Simulation summary

the 4-fold vacancy in HfO$_{2}$ (Δμ(O) = −4 eV) was studied in VASP (HSE06 single points, Freysoldt) (remark: Fermi level 2 eV below the conduction edge), where its E^f equals 2.55 eV.

Within r²SCAN+rVV10, GeTe (R-3m) is found to have a cell volume per atom of 34.6 Å^3/atom. In the lab, GeTe (Fm-3m) shows a volume of 27.16 Å³/atom (diffraction).

Within r2SCAN, triclinic ordered CuIn$_{0.4}$Al$_{0.6}$O$_{2}$ (P$\bar{1}$) is found to have a ρ of 5.77 g/cc and a cohesive energy of the solid of 5.02 eV per atom.

Within r²SCAN+rVV10, hexagonal Ca$_{2}$Mg$_{2}$CuP$_{3}$ (P6$_{3}$/mmc) is found to have a ρ of 2.96 g/cc, a formation energy ΔE$_{cp}$ relative to the most competing phases of 15 meV per atom and a cohesive energy of the solid of 3.93 eV per atom.

Within r2SCAN, the H$_{\mathrm{i}}$ defect in tetragonal ScCoGa$_{5}$ (P4/mmm) is found to have a H binding energy (one added atom) of -0.70 eV, a relaxation volume of one H interstitial of 3.3 Å3 and a M$_{tot}$(host cell + one H atom) − M$_{tot}$(host cell) of 0.00 μ_B.

orthorhombic LiB$_{4}$O$_{2}$N$_{3}$ (Fmm2) was studied in r²SCAN+rVV10, where its total magnetic moment per atom equals 0.00 μ_B/atom.

WS2: monolayer WS2 with 3 W removed, structure f79e6e was studied in our DFT code (PBEsol), where its energy relative to the starting structure equals 1.55 eV.

Within r²SCAN+rVV10, orthorhombic Ba(OH)$_{2}$ (barium hydroxide) (Pnma) is found to have a ρ of 4.18 g/cc, a formation energy ΔE$_{cp}$ relative to the most competing phases of 26 meV per atom and a cohesive energy of the solid of 4.48 eV per atom. In the lab, Ba(OH)2 (phase not stated) shows a density of 4.5 g/cm³ (powder, relative density).

Within r2SCAN, CHA-type silica is found to have an electronic part of the relative permittivity at the r²SCAN level of 1.73. In experiments on SiO2 (amorphous), the electronic permittivity is 2.13 (293 K, square of refractive index).

Within HSE (32% exact exchange), S in Al40Ga6B2N48 at −1.5% strain is found to have a ΔE$_{mix}$ (unstrained binary reference) of 103 meV per cation.

The (001) surface of CaRh2Si2 (I4/mmm) (another cut) was studied in r²SCAN+rVV10, where its work function equals 2.52 eV.

Within r2SCAN, the (210) surface plane of rutile tantalum dioxide is found to have a surface formation energy of 1.44 J m⁻².

Within our DFT code (PBE), W Σ5(210) with B is found to have a boundary energy σ$_{GB}$ of -0.458 J m⁻², a separation work of 5.49 J m⁻², a segregation energy of the least strongly bound solute atom of -4.37 eV and a GB excess volume of 0.480 Å.

triclinic TaS$_{2}$Br$_{2}$ (P$\bar{1}$) was studied in HSE06+D3, where its calculated lowest direct bandgap equals 2.42 eV, its ρ equals 5.82 g/cc and its formation energy ΔE$_{cp}$ relative to the most competing phases equals 9 meV per atom.

Within VASP (PBEsol with hybrid band edges), a solid solution of 35% Ge in Si grown at 900 °C and containing 10^19.85 Ga dopant atoms per cm³ is found to have a log₁₀ of the hole density in cm⁻³ of 19.85, a solid solubility as log10(atoms/cm³) of 20.02 and a supersaturation in energy terms of -0.0869 eV.

The (110) surface of NiSi2 (Fm-3m) (no spin) was studied in PBE, where its surface formation energy equals 1.09 J m⁻².

wurtzite aluminum antimonide (P6$_{3}$mc) was studied in r²SCAN+D4, where its total magnetic moment per atom equals 0.00 μ_B/atom.

Within r2SCAN, tetragonal MgTa$_{2}$O$_{6}$ (magnesium tantalate) (P4$_{2}$/mnm) is found to have a ρ of 7.81 g/cc, a formation energy ΔE$_{cp}$ relative to the most competing phases of 6 meV per atom and a cohesive energy of the solid of 6.99 eV per atom.

Within VASP (PBEsol), a crystal of SnSe grown at anion share 1 and a temperature of 550 °C, with silver doping of 10^19.55 per cm³ (remark: in holes, at the solubility limit) is found to have a log₁₀ of the upper limit on doping in cm⁻³ of 20.28.

Within HSE06, tetragonal Be$_{2}$PoTe (I$\bar{4}$2d) is found to have a calculated lowest direct bandgap of 2.37 eV.

Within our DFT code (PBEsol), Si: the Si(001) surface with 1 B, 1 Ge and 1 Si added, structure f0e7f4 is found to have an energy relative to the starting structure of -1.64 eV.

Within r²SCAN+rVV10, orthorhombic K$_{2}$Au$_{2}$ZrTe$_{4}$ (C222) is found to have a ρ of 6.19 g/cc, a formation energy ΔE$_{cp}$ relative to the most competing phases of 22 meV per atom and a cohesive energy of the solid of 3.66 eV per atom.

Within HSE06, wurtzite magnesium telluride is found to have a calculated electronic band gap of 3.31 eV. Measurements on it find a band gap of 3.49 eV (β, wurtzite, direct).

LiCdAlF6 (P-31c) was studied in HSE06, where its calculated electronic band gap equals 7.50 eV.